First-principles data

1. Mg3SSeTe in Imm2, (100) surface, 10.7 Å film: DFT (PBEsol) calculated E$_g$ 2.05 eV
2. α-germanium monoselenide, freestanding sheet, 3 layers: HSE06@PBE calculated E$_g$ 1.40 eV [experimental value: GeSe (Pnma): band gap 1.26 eV (nanostructure, 4 layers, diffuse reflectance)]
3. scheelite-type ZnCaF$_4$: HSE06@PBE calculated E$_g$ 7.73 eV
4. 4H-SnS2 in P63mc, sheet, 4 layers: PBE+D3(BJ) calculated E$_g$ 1.28 eV [experimental value: bulk SnS2 (4-layer polytype, P63mc): band gap 2.22 eV (optical absorption)]
5. AlInCu$_2$O$_4$ in P-3m1: HSEsol calculated E$_g$ 2.02 eV
6. SnTiMg$_2$O$_6$ in R3: DFT (PBEsol) calculated E$_g$ 3.13 eV
7. GaCo$_3$Fe$_2$(110) surface in P4/mmm, 8.0 Å film: DFT (PBEsol) calculated E$_g$ 0.00 eV
8. rutile titania(100) surface in P4$_2$/mnm, 4.6 Å film: WC calculated E$_g$ 3.23 eV [experimental value: bulk TiO2 (rutile, P42/mnm): band gap 3.05 eV (crystalline)]